Computed values

rev-vdW-DF2 gives ZrSe3 (space group P21/m) a mass density of 5.71 g cm⁻³ and a signed distance to the hull of all other phases (positive above) of -55 meV per atom. r2SCAN predicts that cubic TiV3F4 (space group Pm-3m) (no spin) has a mass density of 5.06 g cm⁻³, a cohesive energy of 3.45 eV/atom and a N(E_F) of 1.674 per eV per atom. r²SCAN+U predicts that tetragonal Li3CuO3 (space group P42/mnm) has an incompressibility of 86 GPa. r2SCAN predicts that the (150) surface of MgNiAl4 (space group Cmcm) (no spin) has a work function of 4.24 eV. HSE06 gives monoclinic Sr2ZnTeO6 (space group C2/m) a theoretical E_g of 3.51 eV. In experiments on it, the band gap is 4.14 eV (powder, 298 K, diffuse reflectance). r2SCAN gives cubic Pt6ZnIn (space group Fm-3m) an incompressibility of 226 GPa. r²SCAN+rVV10 gives triclinic Ag2CdGeTe3Se(100) (space group P1) a surface energy γ of 0.37 J m⁻². r2SCAN predicts that orthorhombic Y2HfO5 (space group Cmcm) has a formation energy of -3.82 eV/atom. r²SCAN+rVV10 gives tetragonal CaNd2Te4(100) (space group I-42d) a surface energy γ of 0.66 J m⁻². RPBE gives the (0001) surface of HfZrO (space group P3m1) a DFT-RPBE adsorption energy E_ads of N of -2.29 eV. optB86b-vdW gives rhombohedral Sb2Te2S (space group R-3m) an exfoliation energy normalised by in-plane area of 23.2 meV/Å^2, a monolayer ionization potential of 5.132 eV, a total magnetic moment per area of an isolated single layer of 0 μB per nm², a theoretical offset of the lowest direct gap above the band gap E_g in a free-standing single layer of 0.27 eV and a theoretical bandgap difference ΔE_g (isolated layer minus bulk crystal) of 0.76 eV. G0W0 from r²SCAN gives monoclinic NaMgBO3 (space group C2/c) a theoretical difference between the direct and fundamental G0W0 band gaps without excitonic effects of 0.00 eV. r²SCAN+rVV10 predicts that chalcopyrite MgSnAs2 has an elongation of the Wulff polyhedron of 1.015, an equilibrium morphology flatness of 1, an area fraction of the dominant facet family in the Wulff shape of 41 %, an area-averaged γ of the equilibrium crystal shape (ECS) of 0.81 J m⁻², a formation energy E_f of 5 nm NPs of -0.229 eV/atom and a sphericity of the equilibrium crystal shape of 0.95. r2SCAN gives tetragonal CaAl4(112) (space group I4/mmm) a surface energy γ of 0.74 J m⁻². r²SCAN+rVV10 predicts that rhombohedral indium sulphide (space group R-3m) has an exfoliation energy normalised by in-plane area of 17.2 meV/Å^2. the study of a defect (r²SCAN, against HSE06's band edges) predicts that interstitial S in NaBaSn (space group Imm2) has an E_f(defect) at E_F = (E_V + E_C)/2 for the most favorable chemical potentials of 1.99 eV and a formation energy of the interstitial with the Fermi level at midgap, referenced to the pure element of -2.06 eV. r2SCAN gives orthorhombic Re3Fe13 (space group Amm2) a mean energy for a set of vacant lattice sites of 2.10 eV. r2SCAN gives monoclinic ordered BeSiAs1.5P0.5 (space group C2) (elements: As and Si) an energy cost of the most favourable interchange of one arsenic atom and one silicon atom of 2.02 eV. r²SCAN+rVV10 predicts that orthorhombic BiGa2Te3 (space group Immm) has a formation energy of -0.18 eV/atom. r2SCAN gives tetragonal VCoSn4 (space group I422) a mass density of 8.19 g cm⁻³, a signed distance to the hull of all other phases (positive above) of 96 meV per atom, a cohesive energy of 3.70 eV/atom and a N(E_F) of 0.53 per eV per atom. r2SCAN gives orthorhombic Fe3B2 (space group Cmmm) a net magnetization of 1.44 μB/atom. r2SCAN gives orthorhombic NbRhSi(111) (space group Pnma) a work function of 4.46 eV. r2SCAN predicts that orthorhombic LaMg4Al2(041) (space group Cmmm) has a surface energy γ of 0.94 J m⁻². HSE06 predicts that Zn4B6O12Se (space group I-43m) has a theoretical E_g of 6.25 eV. Experiment gives it a band gap of 4.42 eV (optical). r2SCAN predicts that orthorhombic BaTeS3 (space group Pnma) has an incompressibility of 28 GPa. r²SCAN+rVV10 gives CsCl-type ScIr a formation energy of -1.10 eV/atom. Experimentally, it has a formation enthalpy of -180 kJ/mol, or -0.93 eV per atom (give or take 0.031, by direct synthesis calorimetry). PBEsol predicts that Hf12TiN7 (space group R-3) has a formation energy of -1.32 eV/atom. HSE06 predicts that orthorhombic Sr2TmNbO6 (space group Imm2) (remark: 4f levels left out) has a theoretical E_g of 4.55 eV. r²SCAN+rVV10 predicts that Ge3As2P (space group C2/m) has a formation energy of -0.04 eV/atom. r2SCAN gives orthorhombic YSi3 (space group Cmcm) a shear modulus of 64 GPa and a Young's modulus E of 156 GPa. r²SCAN+U predicts that orthorhombic potassium tetrafluoroferrate(III) (space group Cmcm) has a mass density of 3.10 g cm⁻³ and a signed distance to the hull of all other phases (positive above) of -13 meV per atom. r2SCAN predicts that cubic SrIrP(221) (space group P213) has a surface energy γ of 1.25 J m⁻².